First-principles data

indium(III) chloride in C2/m, no. 12 by revPBE (remark: it relaxed far from the starting structure) => cell parameter a 6.692 angstrom, cell length b 11.591 angstrom, unit-cell edge length c 8.328 angstrom, β 104.73 °; vs lab value: a = 6.415, b = 11.09, c = 6.292 Å (229.99 K, X-ray diffraction, on the paper's own axes)